Computed values

InBi3O6 in R-3 by hybrid DFT (HSE06) => computed direct gap Eg^dir 3.36 eV
CdGaSbTe in Pmn21 by hybrid DFT (HSE06) => computed direct gap Eg^dir 0.95 eV
TiMgN2 in R-3m by hybrid DFT (HSE06) => computed direct gap Eg^dir 2.56 eV
MgB4 in Pnma by hybrid DFT (HSE06) => computed direct gap Eg^dir 1.11 eV
RhBi5Ag18Se18 in P1 by hybrid DFT (HSE06) => computed direct gap Eg^dir 0.63 eV
Mg2Ge3O8 in C2/m by hybrid DFT (HSE06) => computed direct gap Eg^dir 5.66 eV, mass per unit volume 4.88 g/cm³, energy above the lowest-energy combination of other phases 31 meV/atom
IrCrSb4C6O6F26 in P1 by hybrid DFT (HSE06) => computed direct gap Eg^dir 4.33 eV
Ba2YInSe5 in Cmc21 by hybrid DFT (HSE06) => computed direct gap Eg^dir 2.04 eV, bandgap calculated with spin–orbit coupling (SOC) 1.92 eV; vs expt.: band gap 2.31 eV (powder, diffuse reflectance)
SnZnK2Se4 in I-42m by hybrid DFT (HSE06) => computed direct gap Eg^dir 2.80 eV, bandgap calculated with spin–orbit coupling (SOC) 2.67 eV
KBiTe2 in R-3m by hybrid DFT (HSE06) => computed direct gap Eg^dir 1.89 eV
Bi2PdO4 in P4/ncc by hybrid DFT (HSE06) => computed direct gap Eg^dir 2.11 eV, bandgap calculated with spin–orbit coupling (SOC) 1.43 eV
cinnabar (HgS) by hybrid DFT (HSE06) => computed direct gap Eg^dir 2.40 eV; vs expt.: band gap 2.03 eV (α, direct)